Crystal; Symmetry; Case; Functional; Volume per atom [Å³/atom]; measured
SrMg₂Sb₂O₈; R3̄; -; PBEsol; 13.2; -
Ni₅Cu; P6̄m2; (0001)-plane biaxial strain: +1.5%; SevenNet-l3i5 (machine-learned potential); 11.1; -
Ni4Cu2InGa; I4/mmm; -; PBEsol; 12.1; -
TaIr3; R-3m; -; PBEsol; 14.6; TaIr3 (Pm-3m): volume = 14.67 Å³/atom (diffraction)
MgLaPd₄In₂; R3̄m; -; r2SCAN; 19.6; -
TaTi₂SiC₄; P3m1; (101̄0)-plane biaxial strain: -4.5%; r2SCAN; 12.1; -
simple cubic As; -; -; rVV10; 21.3; As (R-3m): volume = 21.33 Å³/atom (78 K, diffraction)
In3Sn5; Pmmm; -; LDA; 25.7; -
TaSnS₃Se; Pm; -; r²SCAN+rVV10; 23.1; -
Ag2InGaO4; P312; -; r2SCAN; 13.4; -
CuTaF6; P42/mcm; -; r2SCAN; 12.6; -
TaCu2Al; P63/mmc; -; SOGGA; 13.9; -
Cu₂HgGeSe₂Te₂; Amm2; -; PBEsol; 25.4; -
In₂NP; Cm; -; r2SCAN; 20.2; -
InTaO4; Cmcm; -1.6% biaxial strain in the (001) plane; optB88-vdW; 14.8; unstrained InTaO4 (P2/c): volume = 11.98 Å³/atom (diffraction)
C₂H₂N₆O₄; P2₁/c; -; BEEF-vdW; 12.1; volume = 11.47 Å³/atom (293 K, diffraction)